Calculated properties

HSE06 run on YIn3Se4 in R-3m finished: theoretical energy gap = 0.41 eV
HSE06 run on AlTlF4 in P4/mmm finished: theoretical energy gap = 5.48 eV
HSE06 run on C10H8Cl2CuN2 in P-1 finished: theoretical energy gap = 3.27 eV
HSE06 run on Tl2TeO2F4 in C2/m finished: theoretical energy gap = 4.06 eV
r²SCAN run on In4Au3MgBa2 in P-4m2 finished: theoretical energy gap = 0.00 eV
HSE06 run on Ni6Ge2Si in P-62m finished: theoretical energy gap = 0.00 eV
HSE06 run on BaLiP in P6_3/mmc finished: theoretical energy gap = 1.68 eV
HSE06 run on Li2GaBS4 in I-4 finished: theoretical energy gap = 4.02 eV
GW (G0W0@r2SCAN) run on γ-orthorhombic B finished: theoretical energy gap = 2.22 eV; vs measured: band gap 2.1 eV (near-infrared and optical absorption edge)
HSE06 run on FeCoCs2S4 in Fddd finished: theoretical energy gap = 1.36 eV
r²SCAN run on Al3Pt4PdSr2 in P-4m2 finished: theoretical energy gap = 0.00 eV
HSE06 run on MnCsH3 in P6_3/mmc finished: theoretical energy gap = 2.41 eV